Simulation summary

DFT (r2SCAN) gives triclinic gallium zirconium molybdenum nitride (GaZr2MoN5) in P1, #1 a mean atomic volume of 12.3 Å³/atom.

r2SCAN+U gives tetragonal lithium manganese molybdenum oxide (LiMn2MoO4) in I4/mmm, #139 a magnetic moment of 0.00 μ_B/atom.

r2SCAN+rVV10 gives monoclinic copper cobalt indium selenide (CuCoIn2Se5) in Pm, #6 a magnetic moment of 0.00 μ_B/atom.

DFT (r2SCAN) predicts that monoclinic MnAu6Zn intermetallic in C2/m, #12 (remark: the magnetic order is undecided) has a maximum magnetic moment on an individual atom of 4.25 μ_B, a saturation magnetisation μ_0M_s of 0.00 T, an abs(P(E_F)) of 0.00 % and an energy change from FM to the most stable non-FM ordering of -2 meV per magnetic atom.

r2SCAN+rVV10 predicts that orthorhombic WBi3 intermetallic in Pmma, #51 has a mean atomic volume of 29.2 Å³/atom.

DFT (r2SCAN) predicts that triclinic cesium bismuth molybdenum selenide (CsBiMoSe5) in P1, #1 has a theoretical VBM–CBM gap of 0.00 eV.

hybrid DFT (HSE06) gives cubic potassium hexafluorosilicate in Fm-3m, #225 a theoretical VBM–CBM gap of 9.92 eV. Measurements on K2SiF6 (Fm-3m) find an optical gap of 9.6 eV (powder, 7.3 K, exciton peak in synchrotron VUV luminescence excitation spectrum).

DFT (r2SCAN) gives monoclinic LaHf4Mo2 intermetallic in Pm, #6 a maximum magnetic moment on an individual atom of 0.08 μ_B, a saturation magnetisation μ_0M_s of 0.00 T, an abs(P(E_F)) of 1 % and an energy change from FM to the most stable non-FM ordering of 7 meV per magnetic atom.

r2SCAN+DMFT at 600 K with a fixed double counting predicts that orthorhombic lutetium iron cobalt carbide (Lu4FeCo3C4) in Pmmm, #47 (double counting: fixed, bands: r2scan, kelvin: 600) has a magnetic-ion share of the DMFT DOS at the gap edge where that share is smaller (0 if gapless or if a wide band sets the gap) of 0.00 %.

DFT (r2SCAN) gives cubic PdTl intermetallic in P213, #198 a magnetic moment of 0.00 μ_B/atom.

DFT (r2SCAN) predicts that tetragonal iron dioxide in P42/mnm, #136 has a theoretical density of 5.56 g cm⁻³ and an E_coh of 4.78 eV atom⁻¹.

DFT (r2SCAN) gives rhombohedral scandium indium nitride (ScInN2) in R-3m, #166 a magnetic moment of 0.00 μ_B/atom.

r2SCAN, quasi-harmonic to first order predicts that orthorhombic Al2SiO5 in Pmmn, #59 has a coefficient of linear thermal expansion parallel to c at 300 K from DFT with the r2SCAN functional of 5.6 10⁻⁶/K. In experiments on Al2SiO5 (Pnma), the linear thermal expansion coefficient is 2.1 10⁻⁶/K (single crystal, along c, 298 to 1273 K, single-crystal XRD of Winter and Ghose).

DFT (r2SCAN) gives tetragonal scandium titanium silicide (Sc2TiSi) in P42/n, #86 a theoretical density of 3.51 g cm⁻³, an E_coh of 4.77 eV atom⁻¹ and a DOS at the Fermi level of 0.882 per eV per atom.

DFT (r2SCAN) gives tetragonal Ti2MnFeRuCu in P4/nmm, #129 a mean atomic volume of 13.6 Å³/atom.

DFT (r2SCAN) predicts that the (40-1) surface of Ge3N4 in Cm (remark: may be polar) has a surface energy per unit area of 0.77 J m⁻².